Computed values

When LiBaGa3N4 [P2/m] is calculated with r²SCAN, the shear modulus is 77 GPa and the Young's modulus is 190 GPa.
When Ca7Si16O39 [R3] is calculated with r²SCAN, the shear modulus is 34 GPa and the Young's modulus is 87 GPa.
When Ag3Ge5As6 [I-43m] is calculated with r²SCAN, the shear modulus is 32 GPa and the Young's modulus is 82 GPa.
When SrThV2O8 [P21/c] is calculated with r2SCAN+U, the shear modulus is 49 GPa and the Young's modulus is 131 GPa.
We ran r²SCAN on NaNpSbO6 [P312] and found that its shear modulus is 27 GPa and its Young's modulus is 70 GPa.
We ran r²SCAN on Rh3SbS6 [R3] and found that its shear modulus is 44 GPa and its Young's modulus is 117 GPa.
When NaMg4V3O12 [I-42d] is calculated with r²SCAN, the shear modulus is 58 GPa and the Young's modulus is 149 GPa.
We ran r²SCAN on Cs3KO [P6_3/mmc] and found that its shear modulus is 2 GPa and its Young's modulus is 6 GPa.
When La6TiRu2N9 [Immm] is calculated with r²SCAN, the shear modulus is 85 GPa and the Young's modulus is 217 GPa.
When Ag6NiGe2O6 [P-31m] is calculated with r²SCAN, the shear modulus is 50 GPa and the Young's modulus is 134 GPa.
When ZrNb2WO4(AsO4)4 [P4] is calculated with r2SCAN+rVV10, the shear modulus is 57 GPa and the Young's modulus is 135 GPa.
When GaPHI [P3m1] is calculated with r2SCAN+rVV10, the shear modulus is 18 GPa and the Young's modulus is 44 GPa.
When Li13Ni6Ge5O21F3 [Cm] is calculated with r²SCAN, the shear modulus is 81 GPa and the Young's modulus is 201 GPa.
We ran r²SCAN on CaBi2O6 [P-31m] and found that its shear modulus is 43 GPa and its Young's modulus is 112 GPa.
When chromium diboride (CrB2) [R-3m] is calculated with PBEsol, the shear modulus is 251 GPa and the Young's modulus is 588 GPa. As measured, CrB2 (P6/mmm) has a shear modulus of 175 GPa (single crystal, 300 K, rectangular parallelepiped resonance) and a Young's modulus of 540 GPa.
When KTaSb2O6 [Pa-3] is calculated with r²SCAN, the shear modulus is 37 GPa and the Young's modulus is 95 GPa.
We ran r2SCAN+U+rVV10 on Be2Ni3O8 [R-3m] and found that its shear modulus is 111 GPa and its Young's modulus is 275 GPa.
We ran r2SCAN+U on NaCu2VO4 [Pmn2_1] and found that its shear modulus is 20 GPa and its Young's modulus is 55 GPa.
When LiCuFeSnS4 [Pm] is calculated with r²SCAN, the shear modulus is 16 GPa and the Young's modulus is 42 GPa.
When Lu2Ir5InB2 [Cmmm] is calculated with r²SCAN, the shear modulus is 84 GPa and the Young's modulus is 221 GPa.
We ran r2SCAN+rVV10 on Ge3SeS2 [P2_1/m] and found that its shear modulus is 19 GPa and its Young's modulus is 46 GPa.
When La6Ni6P16S [I-43m] is calculated with r²SCAN, the shear modulus is 66 GPa and the Young's modulus is 164 GPa.
When TiOS [P213] is calculated with r2SCAN+U, the shear modulus is 66 GPa and the Young's modulus is 173 GPa.
When PbBi3 [P-3m1] is calculated with r2SCAN+rVV10, the shear modulus is 18 GPa and the Young's modulus is 47 GPa.